According to r²SCAN+rVV10, CuInSiTe₄ (I-4) has a density of 5.67 g/cm³, an energy above competing phases of 18 meV/atom and a cohesive energy of 3.31 eV/atom.

According to HSE06 hybrid DFT, ZrGeTe4 (Cmc21) has a calculated band gap of 0.65 eV. In experiments on ZrGeTe4 (Cmc21), the band gap is 0.5 eV (photoresponse onset).